Simulation summary

| Crystal | Symmetry | System | experiment | Theory | Average volume per atom [Å³/atom] |
|---|---|---|---|---|---|
| ZnHgSeTe | R3m, no. 160 | - | - | SevenNet-0 (machine-learned potential) | 30.0 |
| NiC3N4 | I-42m, no. 121 | under 4 GPa pressure | - | rev-vdW-DF2 | 6.4 |
| Hg | P6/mmm | +1.6% uniaxial strain along [0001] | unstrained Hg (P21/c): volume 45.13 Å³/atom (diffraction) | PET-MAD-S 1.6 (machine-learned potential) | 27.4 |
| CsCoCl3 | P6_3/mmc, no. 194 | under 1 GPa pressure | CsCoCl3 (P63/mmc) at ambient pressure: volume 27.09 Å³/atom (diffraction) | SevenNet-l3i5 (machine-learned potential) | 26.6 |